Calculated properties

GW (G0W0@PBE) run on tetragonal CSe₂ (carbon diselenide) [P4₂/mnm, tetragonal], at 0.5 GPa, starting from the P42/mnm structure finished: calculated bandgap energy = 4.16 eV
DFT-r2SCAN run on BaSrMgGa2As4 [Cm] (remark: doubtful: the gap is so narrow that the bands may be crossed or inverted) finished: calculated bandgap energy = 0.05 eV
DFT-PBEsol run on monoclinic H₄CrO₂Cl₂ [C2/m, monoclinic], parallel spins finished: magnetic moment per atom = 0.44 Bohr magnetons per atom
DFT-HSE06 run on Ca2MgS3 [P-3m1] finished: calculated bandgap energy = 3.51 eV
WC run on hexagonal KSrCO₃F [P6̄m2, hexagonal], -3% (0001) biaxial strain finished: strain-induced change in total energy = 11.81 meV/atom, ⟨σ∥⟩ (tension positive) = -4.285 GPa
DFT (LDA) run on monoclinic Mg₂Cd₂HgTe₅ [Cm, monoclinic], -2% (001) biaxial strain finished: hole eff. mass (directional harmonic avg.) = 0.205 m_0
GFN1-xTB (tight binding) run on trigonal ReWZr₂S₈ [P3m1, trigonal] (remark: doubtful: it relaxed to a cell whose proportions differ from the given one's by over 8%) finished: atomic volume = 19.1 Å3/atom
DFT-HSE06 run on tetragonal CuMoFe₂Pt₄ [P4/mmm, tetragonal], -0.75% (001) biaxial strain finished: calculated bandgap energy = 0.00 eV
WC run on trigonal Fe₅Si [P3̄m1, trigonal], +0.5% (0001) biaxial strain finished: magnetic moment per atom = 1.59 Bohr magnetons per atom
DFT-PBEsol run on LiSc2BiO6 [R3], -1.5% biaxial strain in the (0001) plane (remark: doubtful) finished: hole eff. mass (directional harmonic avg.) = 1.849 m_0
PET-OMAD-S (machine-learned potential) run on cubic Mo₃Rh [Pm3̄n, cubic] (remark: without LO-TO splitting) finished: highest optical phonon frequency at Γ = 254 cm^-1
B3PW91 run on trigonal YScCu₂O₄ [P3̄m1, trigonal], -3.6% (0001) biaxial strain finished: calculated bandgap energy = 4.12 eV
DFT-PBEsol run on orthorhombic In₂GaS [Cmcm, orthorhombic], -1% (010) biaxial strain finished: D(E) averaged from about 0.2 eV below to about 0.2 eV above EF = 0.372 states/eV per atom, ⟨σ∥⟩ (tension positive) = -0.977 GPa
HSE06+D3(BJ) run on YHCl2 [P63/mmc], -0.5% uniaxial strain along [1-100] finished: atomic volume = 18.7 Å3/atom
SevenNet-0 (machine-learned potential) run on orthorhombic NaH₆PO₆ [P2₁2₁2₁, orthorhombic] finished: atomic volume = 9.9 Å3/atom; vs measured: volume = 9.77 Å³/atom (diffraction)
r2SCAN+D3(BJ) run on monoclinic C₁₂H₁₂S₄ [P2₁/c, monoclinic], P = 2 GPa finished: maximum first-shell C–neighbour separation r_max = 1.490 Å, ΔV/V0 = -9.533 %
PET-OMat-S (machine-learned potential) run on rock-salt ZrN [Fm-3m] finished: G_VRH = 128.9 GPa, E_Hill = 327.7 GPa, Poisson's ratio (Hill) = 0.272, longitudinal wave velocity of the polycrystalline aggregate = 7.554 km s⁻¹, vt (polycrystal) = 4.231 km s⁻¹, ΘD (elastic) = 610.1 K; vs measured: shear modulus = 153 GPa (rock salt, average shear modulus), Young's modulus = 510 GPa (fcc), Poisson's ratio = 0.22 (sound velocity), Debye temperature = 515 K (B1, calorimetric, computed per mole of metal atoms, not per mole of all atoms, low-temperature specific heat)
RPA@r2SCAN run on cubic Ag₇In [Fm3̄m, cubic] finished: ΔEf = -0.06 eV per atom
DFT-HSE06 run on monoclinic Y₄SiO₈ [C2/m, monoclinic] finished: calculated bandgap energy = 5.07 eV
AM05 run on LaMn2GeSi [I4mm], +1% biaxial strain in the (001) plane finished: D(E) averaged from about 0.2 eV below to about 0.2 eV above EF = 0.636 states/eV per atom, spin polarization near the Fermi level = -15.76 %, largest local spin magnetic moment μ_spin = 1.837 Bohr magnetons
DFT-PBEsol run on Ga6AlN2As5 [Cm], -1.2% uniaxial strain along [010] finished: calculated bandgap energy = 0.00 eV
DFT-r2SCAN run on trigonal Sn₆SSe₄Te [P3m1, trigonal] (remark: doubtful: the gap is so narrow that the bands may be inverted) finished: hole eff. mass (directional harmonic avg.) = 0.196 m_0
HISS run on monoclinic Zr₅TaRu₈Ga₂ [P2/m, monoclinic], +2.4% (100) biaxial strain finished: calculated bandgap energy = 0.00 eV
PET-OMat-S (machine-learned potential) run on V7Cu [I4/mmm] finished: lowest zone-centre optic mode frequency (negative when imaginary) = 138.4 cm^-1
DFT-r2SCAN run on monoclinic ordered Zr₀.₅Ti₀.₅Ag₄ [C2/m, monoclinic] finished: atomic volume = 17.6 Å3/atom
DFT-HSE06 run on WMoS₃Se, two-dimensional crystal, +2% in-plane uniaxial strain perpendicular to the shortest lattice vector (remark: without LO-TO splitting) finished: highest optical phonon frequency at Γ = 457 cm^-1
r2SCAN+rVV10 run on orthorhombic Cd₂SnCuSe₄ [Imm2, orthorhombic] finished: atomic volume = 24.5 Å3/atom
DFT-PBEsol run on Ru6Cu2IrCo6 [Cm], +1.6% uniaxial strain along [001] (remark: not the ground state) finished: D(E) averaged from about 0.4 eV below to about 0.4 eV above EF = 1.347 states/eV per atom, spin polarization near the Fermi level = -12.93 %, largest local spin magnetic moment μ_spin = 1.420 Bohr magnetons, strain-induced change in total energy = 3.831 meV/atom, applied uniaxial stress (σ > 0 for tension) = 6.267 GPa
r2SCAN+D3(BJ) run on triclinic CH₃N₃O₂Se [P1̄, triclinic], P = 2 GPa finished: lattice parameter a = 5.562 Å, b-axis lattice constant = 5.853 Å, lattice parameter c = 7.306 Å, ρ_calc = 2.638 g/cm³, nearest-neighbor distance averaged over all atoms = 1.265 Å, shortest N nearest-neighbour distance = 1.127 Å
OFR2 run on CdI2-type palladium ditelluride finished: calculated bandgap energy = 0.00 eV; vs measured: band gap = 0 eV (a metal, no gap)
HLE17 run on Mg3La2LuN3O3 [C2/m] finished: average electron effective mass = 0.80 m_0
DFT-r2SCAN run on rhombohedral MgMn₂GeO₆ [R3, rhombohedral], fixed MgMn₂SnO₆ cell finished: nearest-neighbor distance averaged over all atoms = 1.974 Å, mean distance d_avg of the 6 nearest atoms from the Ge site = 1.944 Å